With GLLB-SC, we obtain for β-GaS (P63/mmc, no. 194) a calculated lowest direct bandgap of 2.840 eV. Experimentally, GaS (P63/mmc) has a smallest direct gap of 2.92 eV (modulated reflectance at room temperature).
Calculations on a 2D slab of GeSb2Se4 (R3m, no. 160) (1 monolayer) with rev-vdW-DF2 (remark: doubtful) yield an electron affinity χ of 5.77 eV.
Calculations on the (001) surface of Zr2Ag (I4/mmm) (18.2 Å film) with DFT (PBE) yield a density of states within about 0.2 eV of the Fermi energy of 1.097 states/eV per atom.
Calculations on the CGa2O (11-20) surface (P3m1, no. 156) (5.0 Å thick film) with DFT (PBEsol) yield a specific surface energy of 1.35 J m-2.